1. Ru4Rh2Pt3 (C2/m): r2SCAN V/N 14 Å^3/atom
2. barium copper sulfide (BaCu$_{2}$S$_{2}$) (I4$_{1}$/amd): r2SCAN V/N 25 Å^3/atom; vs experiment: BaCu2S2 (Pnma): volume = 19.67 Å³/atom (diffraction)
3. barium iridium silicide (Ba$_{2}$Ir$_{12}$Si$_{7}$) (P-6): r2SCAN V/N 16 Å^3/atom
4. NpP$_{2}$IO$_{8}$ (P-1): r2SCAN V/N 20 Å^3/atom